Calculated properties

- AlCr$_2$B$_2$ MAB phase, (100) surface, 8.7 Å slab: DFT-PBEsol density of states within about 0.2 eV of the Fermi level 0.508 states/eV per atom, spin polarisation near the Fermi level 40.78 %, largest spin moment on one atom 1.816 μB
- BiAgSr (space group No. 166), (11$\bar{2}$0) surface, 10.0 Å slab: DFT-HSE06 (remark: doubtful) electron affinity 3.42 eV
- Pt$_2$ScSi$_2$ (space group No. 129): r²SCAN+SOC density of states within about 0.4 eV of the Fermi level 0.435 states/eV per atom
- Au$_3$Hf$_2$ (space group No. 129): TM (remark: doubtful: it includes the strain energy of another functional's geometry) formation energy -0.54 eV/atom
- CaNi2SiAs (space group I4mm): PET-OMat-S (machine-learned potential) elastic constant C44 59.06 GPa, Poisson's ratio (Hill average) 0.279, longitudinal speed of sound in a polycrystal 5.508 km/s, transverse speed of sound in a polycrystal 3.047 km/s, elastic Debye temperature 402.2 K
- CuYBaSe$_3$ (space group No. 63), substitutional Sr impurity at the Ba site, 1 of 6 replaced: DFT-r2SCAN theoretical widest gap near the Fermi level 1.258 eV, theoretical gap between filled and empty levels 1.258 eV
- SnCuAgTe$_3$ (space group No. 11): DFT-PBEsol volume 25.3 Å³/atom
- RbHS (rubidium hydrogen sulfide) (space group No. 11), neutral vacant H site, 36 atoms per supercell: B1WC theoretical widest gap near the Fermi level 2.659 eV, theoretical gap between filled and empty levels 1.581 eV, net spin moment of the cell 1 μB
- V2W (space group P63/mmc), (10-10) surface, 4.2 Å film: DFT-HSE06 (remark: doubtful: it includes the strain energy of another functional's geometry) surface energy 3.42 J/m2
- Mn (manganese metal) (space group No. 194): MEAM (force field) volume 12.5 Å³/atom; vs observed: Mn (I-43m): volume 12.21 Å³/atom (298 K, diffraction)
- VCs$_2$F$_4$ (space group No. 139), (100) surface, 8.5 Å slab: DFT-HSE06 (remark: not the ground state) electron affinity 0.68 eV
- Te4O9 (space group R-3): CAM-B3LYP theoretical widest gap near the Fermi level 6.457 eV, theoretical gap between filled and empty levels 6.457 eV
- ordered Hf$_{0.5}$Ti$_{4.5}$Ge$_3$ (space group No. 149), neutral Hf antisite on the Ti site (site 1 of 4), 32 atoms per supercell: DFT-r2SCAN density of states within about 0.4 eV of the Fermi level 0.661 states/eV per atom
- CrUO$_4$ (space group No. 14): MS-PBEl theoretical band gap 0.73 eV
- AgFr$_2$SbCl$_6$ (space group No. 225), neutral vacant Cl site, 30 atoms per supercell: r²SCAN+D3(BJ) net spin moment of the cell 1 μB, largest spin moment on one atom 0.371 μB
- GaIn$_2$P$_3$ (space group No. 8), substitutional Si impurity at the P site (site 1 of 6), 16.7% Si doping: DFT-r2SCAN lattice constant a 15.22 Å, lattice constant b 4.050 Å, lattice constant c 9.796 Å, mean distance from the doped site to its 4 nearest neighbours 2.494 Å, change in volume per atom 1.218 %